DFT results

Measurements on PbAlO4B (Pnma) find a volume of 11.33 Å³/atom (diffraction).
Task: estimate the PBEsol result for mullite-type PbAlO4B.
Answer: cell volume per atom 11.6 Å³ per atom